{"compound": "MgYZn2Pb", "space_group": "I-4m2", "method": "PET-OMat-S (machine-learned potential)", "elastic constant C44 [GPa]": 23.78, "Poisson's ratio (Hill average)": 0.316, "longitudinal speed of sound in a polycrystal [km/s]": 3.551, "transverse speed of sound in a polycrystal [km/s]": 1.841, "elastic Debye temperature [K]": 218.3}
{"compound": "NiLaSiN", "space_group": "P4/nmm, tetragonal", "method": "SevenNet-l3i5 (machine-learned potential)", "elastic constant C44 [GPa]": 39.47, "Poisson's ratio (Hill average)": 0.362, "longitudinal speed of sound in a polycrystal [km/s]": 5.484, "transverse speed of sound in a polycrystal [km/s]": 2.548, "elastic Debye temperature [K]": 342.3}
{"compound": "NiIr3Si2", "space_group": "P-4m2, tetragonal", "method": "PET-OMat-S (machine-learned potential)", "elastic constant C44 [GPa]": 38.84, "Poisson's ratio (Hill average)": 0.374, "longitudinal speed of sound in a polycrystal [km/s]": 4.826, "transverse speed of sound in a polycrystal [km/s]": 2.164, "elastic Debye temperature [K]": 298.1}
{"compound": "AlAgV4C2", "space_group": "P-6m2, hexagonal", "method": "PET-OMat-S (machine-learned potential)", "elastic constant C44 [GPa]": 67.01, "Poisson's ratio (Hill average)": 0.268, "longitudinal speed of sound in a polycrystal [km/s]": 6.577, "transverse speed of sound in a polycrystal [km/s]": 3.701, "elastic Debye temperature [K]": 530.0}
{"compound": "HfNa2SeO6", "space_group": "R-3, rhombohedral", "method": "MACE-MPA-0 (machine-learned potential)", "elastic constant C44 [GPa]": 47.40, "Poisson's ratio (Hill average)": 0.311, "longitudinal speed of sound in a polycrystal [km/s]": 6.160, "transverse speed of sound in a polycrystal [km/s]": 3.227, "elastic Debye temperature [K]": 478.0}
{"compound": "Hf3Zr3Ge2Si", "space_group": "P-62m, hexagonal", "method": "PET-OMat-S (machine-learned potential)", "elastic constant C44 [GPa]": 82.28, "highest zone-centre vibration of the computed cell [cm⁻¹]": 414.0, "Poisson's ratio (Hill average)": 0.278, "longitudinal speed of sound in a polycrystal [km/s]": 4.816, "transverse speed of sound in a polycrystal [km/s]": 2.671, "elastic Debye temperature [K]": 327.6}
{"compound": "PbSi7C8", "space_group": "F-43m, cubic", "method": "PBEsol", "elastic constant C44 [GPa]": 194.4, "Poisson's ratio (Hill average)": 0.195, "longitudinal speed of sound in a polycrystal [km/s]": 9.345, "transverse speed of sound in a polycrystal [km/s]": 5.750, "elastic Debye temperature [K]": 845.0}
{"compound": "SrAl2S4", "space_group": "I422", "method": "PET-MAD-S 1.6+D3(BJ) (machine-learned potential)", "elastic constant C44 [GPa]": 28.81, "Poisson's ratio (Hill average)": 0.233, "longitudinal speed of sound in a polycrystal [km/s]": 5.369, "transverse speed of sound in a polycrystal [km/s]": 3.168, "elastic Debye temperature [K]": 367.1}
{"compound": "RhGe2", "space_group": "Fm-3m", "method": "PBEsol", "elastic constant C44 [GPa]": 19.93, "Poisson's ratio (Hill average)": 0.438, "longitudinal speed of sound in a polycrystal [km/s]": 4.492, "transverse speed of sound in a polycrystal [km/s]": 1.496, "elastic Debye temperature [K]": 197.7}
{"compound": "RuScMg", "space_group": "P-62m, hexagonal", "method": "MACE-MPA-0 (machine-learned potential)", "elastic constant C44 [GPa]": 49.80, "Poisson's ratio (Hill average)": 0.357, "longitudinal speed of sound in a polycrystal [km/s]": 5.264, "transverse speed of sound in a polycrystal [km/s]": 2.479, "elastic Debye temperature [K]": 317.7}
{"compound": "Be2SrPAs", "space_group": "I4mm, tetragonal", "method": "PET-OMAD-S (machine-learned potential)", "elastic constant C44 [GPa]": 23.43, "Poisson's ratio (Hill average)": 0.306, "longitudinal speed of sound in a polycrystal [km/s]": 5.321, "transverse speed of sound in a polycrystal [km/s]": 2.814, "elastic Debye temperature [K]": 363.3}
{"compound": "Cu2ZnSnS4", "space_group": "I-42m", "lab value": "Cu2ZnSnS4 (I-4): Debye temperature = 294 K (polycrystal, calorimetric, relaxation calorimetry)", "method": "PET-OMAD-S (machine-learned potential)", "elastic constant C44 [GPa]": 40.14, "Poisson's ratio (Hill average)": 0.338, "longitudinal speed of sound in a polycrystal [km/s]": 4.910, "transverse speed of sound in a polycrystal [km/s]": 2.431, "elastic Debye temperature [K]": 302.4}